DFT results

r²SCAN run on Ni₁₁Hf₉ (space group I4/m) finished: lattice constant a = 9.808 Å, lattice constant c = 6.385 Å; vs lab value: a = 9.79, c = 6.53 Å (XRD)